{"compound": "HfTiO4", "space_group": "#115", "method": "DFT-PBEsol", "remark": "doubtful", "CBM effective mass [m0]": 1.03}
{"compound": "orthorhombic BaTiO3", "method": "GLLB-SC", "CBM effective mass [m0]": 0.88, "measured": "BaTiO3 (P4mm): electron mass = 6.5 m_e (n-type)"}
{"compound": "ZrSnGeSiO8", "space_group": "Pm", "system": "1 + 1 superlattice", "method": "DFT-PBEsol", "CBM effective mass [m0]": 0.36}
{"compound": "InAlAs2", "space_group": "#26", "method": "DFT-PBEsol", "CBM effective mass [m0]": 0.06}
{"compound": "CsRbCu2S4", "space_group": "#12", "system": "2 + 2 superlattice", "method": "r²SCAN+D3(BJ)", "CBM effective mass [m0]": 0.85}
{"compound": "As2SSeI2", "space_group": "#31", "method": "DFT (LDA)", "CBM effective mass [m0]": 0.22}
{"compound": "Ga2ScAlAs4", "space_group": "#7", "system": "2 + 2 superlattice", "method": "DFT (LDA)", "CBM effective mass [m0]": 0.06}
{"compound": "InGaP2", "space_group": "Pmc21", "system": "1 + 1 superlattice", "method": "DFT (LDA)", "CBM effective mass [m0]": 0.09, "measured": "InGaP2 (alloy, F-43m): electron mass = 0.092 m_e (film, optically detected cyclotron resonance)"}
{"compound": "KSnP", "space_group": "P63mc", "method": "DFT-PBEsol", "remark": "doubtful", "CBM effective mass [m0]": 0.31}
{"compound": "HfTiSi2O8", "space_group": "#65", "system": "2 + 2 superlattice", "method": "DFT-PBEsol", "CBM effective mass [m0]": 0.79}
{"compound": "MgCdZn2O4", "space_group": "#6", "system": "1 + 1 superlattice", "method": "DFT-PBEsol", "CBM effective mass [m0]": 0.16}
{"compound": "Ga2Al2AsP2Sb", "space_group": "#6", "method": "DFT-PBEsol", "remark": "doubtful: the gap is so narrow that the bands may be inverted", "CBM effective mass [m0]": 0.15}